First-principles data

With DFT-PBE, we obtain for tetragonal K4NaCl5 [I4/m] (remark: without LO-TO splitting) a highest zone-center phonon frequency of 160 cm-1. With PET-OMat-S (machine-learned potential), we obtain for orthorhombic CrTiCN [Pmmm] (+1.2% biaxial strain in the (001) plane) a volume of 9.7 Å³/atom. Calculations on zinc-blende AlN (-0.75% uniaxial strain along [111]) with GW (G0W0@PBE) yield a theoretical smallest direct gap of 5.588 eV. As measured, AlN (F-43m) has a smallest direct gap of 5.93 eV (film, spectroscopic ellipsometry). Calculations on tetragonal HfZrN2 [P4/mmm] with PET-OMat-S (machine-learned potential) yield a shear modulus (Hill average) of 131.7 GPa, a Young's modulus (Hill average) of 335.4 GPa, an elastic constant C11 of 413.2 GPa, an elastic constant C12 of 208.7 GPa, an elastic constant C13 of 118.7 GPa and an elastic constant C33 of 503.5 GPa. With DFT (LDA), we obtain for vacancy-ordered double perovskite Cs2TeCl6 (-1.5% uniaxial strain along [110], other dimensions held) (remark: doubtful) a hole mass (harmonic mean over directions) of 1.517 m_e. With DFT-PBEsol, we obtain for rhombohedral ReIrCu2N6 [R-3] (at 12 GPa) a theoretical band gap of 0.00 eV. Calculations on tetragonal CuAl3 [P4/mmm] with RPBE+SOC yield a volume of 15.4 Å³/atom. Calculations on orthorhombic TiTa2NbO8 [Cmmm] with MACE-MPA-0 (machine-learned potential) yield a shear modulus (Hill average) of 82.29 GPa, a Young's modulus (Hill average) of 220.9 GPa, a Poisson's ratio (Hill average) of 0.342, a longitudinal speed of sound in a polycrystal of 6.803 km/s, a transverse speed of sound in a polycrystal of 3.331 km/s and an elastic Debye temperature of 489.7 K.